Computed values

According to rev-vdW-DF2, NbSeTe (P-6m2) (strained +2.25% in shear between [11-20] and [0001]) has an electronic density of states near the Fermi level (within about 0.2 eV) of 1.094 states/eV per atom, a strain energy of 0.285 meV atom⁻¹ and a shear stress τ of 0.174 GPa.

At the PET-OMat-S (machine-learned potential) level, GaAlP2 (P3m1) (ε = +1.5% along [11-20], all other strain components zero) shows a strain energy of 2.130 meV atom⁻¹ and a longitudinal stress in uniaxial tension (+) or compression (−) of 2.149 GPa.

According to DFT (PBEsol), PtNi3Ge2Si2 (Pm) (ε_[001] = +2%, uniaxial) has a lattice parameter along the a axis of 5.298 angstrom, a lattice parameter b of 3.429 angstrom, a unit-cell parameter c of 5.900 angstrom, a mass density of 8.872 g/cm³, an average nearest-neighbor distance of 2.329 angstrom and a distance from nickel to the closest atom in its first coordination shell of 2.295 angstrom.

According to WC, K2HCl (P4/mbm) (at the lattice parameters of Tl2HCl) has a theoretical direct band gap of 3.812 eV.

At the DFT (PBE) level, a sheet of MoReTe4 shows an average nearest-neighbor distance of 2.718 angstrom, a z_max − z_min of the atomic positions of 4.069 angstrom, a lattice parameter along the a axis of 3.422 angstrom, a lattice parameter b of 6.289 angstrom and an average distance from the Te site to its 3 nearest neighbors of 2.762 angstrom.

At the DFT (PBE) level, a sheet of ZrSnSe4 (in-plane strain: +6%, biaxial) (remark: without LO-TO splitting) shows a highest Γ-point phonon frequency of 214 cm⁻¹.

At the DFT (LDA) level, CaSnO2 (P4mm) shows an orientationally averaged effective hole mass (harmonic average) of 1.046 m_0.

According to DFT (PBEsol), AgNiCuAl (P4mm) has a formation energy of -0.20 eV atom⁻¹.

At the DFT (LDA) level, IrNi3Si4 (R3) (remark: doubtful: it includes the strain energy of another functional's geometry) shows a formation energy of -0.52 eV atom⁻¹.

According to revTPSS, MnZnSeTe (P3m1) (remark: not the ground state) has an electronic density of states near the Fermi level (within about 0.2 eV) of 0.284 states/eV per atom, an average Fermi velocity of 3.834 10⁵ m/s, a near-EF spin polarization of -1.59 % and a largest local spin magnetic moment μ_spin of 4.169 Bohr magnetons.

According to DFT (PBEsol), Hf5CrN6 (P4/mmm) (at the lattice parameters of Hf5TiN6) has an electronic density of states near the Fermi level (within about 0.4 eV) of 0.324 states/eV per atom, a near-EF spin polarization of 2.64 % and a largest local spin magnetic moment μ_spin of 2.554 Bohr magnetons.

According to DFT (PBEsol), Na3LiS4 (P-3m1) (+2.4% equibiaxial strain in (0001)) has a lattice parameter along the a axis of 4.479 angstrom, a unit-cell parameter c of 9.699 angstrom, a mass density of 2.011 g/cm³, an average nearest-neighbor distance of 2.512 angstrom, a distance from sodium to the closest atom in its first coordination shell of 2.803 angstrom and a longest Na bond length in the first coordination shell of 2.957 angstrom.

At the MACE-MPA-0 (machine-learned potential) level, Sr2TiNbO6 (P4/mmm) (+1.2% biaxial strain in the (110) plane) shows a strain energy of 3.909 meV atom⁻¹ and a mean in-plane stress (negative in compression) of 3.929 GPa.

At the DFT (PBE) level, Zn3SeTe2 (P3m1) (remark: without LO-TO splitting) shows a highest Γ-point phonon frequency of 205 cm⁻¹.

At the DFT (r2SCAN) level, CuCdGaO3 (P3m1) (pressurized to 8 GPa) shows a mean atomic volume of 10.6 Å^3/atom.

According to GFN1-xTB (tight binding), Ge2Si (P3m1) (ε_[11-20] = -0.75%, uniaxial) (remark: doubtful: the gap is so narrow that the bands may be inverted) has an orientationally averaged effective hole mass (harmonic average) of 0.086 m_0.

According to PBE+D3(BJ), RbSn2PCl6 (P4/mmm) (-1.2% equibiaxial strain in (100)) has an electronic density of states near the Fermi level (within about 0.2 eV) of 1.411 states/eV per atom.

When GaAs (zincblende, F-43m) is measured, the density is 5.3 g/cm³ (300 K). At the DFT (PBE) level, SC16 gallium monoarsenide shows a mass density of 5.490 g/cm³, an average nearest-neighbor distance of 2.450 angstrom, a lattice parameter along the a axis of 7.047 angstrom and a min. NN distance for Ga of 2.450 angstrom.

According to DFT (PBEsol), chalcopyrite-type NaPN2 (-0.8% equibiaxial strain in (001)) has a strain along the (001) plane normal of 0.998 %.

When SrVO3 (Pm-3m) is measured, the volume is 11.32 Å³/atom (diffraction). At the PET-OMat-S (machine-learned potential) level, cubic SrVO3 shows a mean atomic volume of 12.0 Å^3/atom.

At the DFT (PBE) level, a sheet of PbPS3 shows a theoretical Eg of 2.05 eV.

At the DFT (PBEsol) level, KNaGeF6 (F-43m) (-1.5% equibiaxial strain in (001)) shows a mean atomic volume of 14.8 Å^3/atom.

According to PBE+D3(BJ), Ga6SeS5 (Cm) has a mean atomic volume of 22.3 Å^3/atom.

According to DFT (r2SCAN), SnPb2SiGe4 (Amm2) (+1.5% equibiaxial strain in (010)) has a lattice parameter along the a axis of 4.350 angstrom, a lattice parameter b of 8.502 angstrom, a unit-cell parameter c of 12.45 angstrom, a mass density of 6.141 g/cm³, an average nearest-neighbor distance of 2.575 angstrom and a distance from tin to the closest atom in its first coordination shell of 2.639 angstrom.

At the DFT (PBE) level, CdSnSSe (P4/mmm) (pressurized to 3 GPa) shows a mean atomic volume of 23.1 Å^3/atom.

According to DFT (PBEsol), PbGe2Te3 (P-3m1) has an orientationally averaged effective hole mass (harmonic average) of 0.060 m_0, a Hill shear modulus of 38.29 GPa, a Young's modulus (Voigt–Reuss–Hill average) of 92.24 GPa, a second-order elastic constant C11 of 100.2 GPa and a second-order elastic constant C12 of 17.31 GPa.

At the r2SCAN+D3(BJ) level, WSeTe (P-3m1) (-1% equibiaxial strain in (0001)) shows a strain along the (0001) plane normal of 0.432 %.

At the MACE-MPA-0 (machine-learned potential) level, Hf2VTiO8 (C222) (remark: without LO-TO splitting) shows a highest Γ-point phonon frequency of 778 cm⁻¹.

At the DFT (LDA) level, ScInO3 (Cc) (remark: doubtful: it includes the strain energy of another functional's geometry) shows a formation energy of -2.77 eV atom⁻¹.

At the r2SCAN+rVV10 level, WMo3Te8 (P-6m2) shows a theoretical Eg of 0.88 eV.

Experiment gives PbTiO3 (P4mm) a volume of 12.66 Å³/atom (90 K, diffraction). At the DFT (LDA) level, tetragonal PbTiO3 (P4mm) shows a mean atomic volume of 12.0 Å^3/atom.

According to DFT (PBE), NbTiSiGe (Pm) has a formation energy of -0.53 eV atom⁻¹.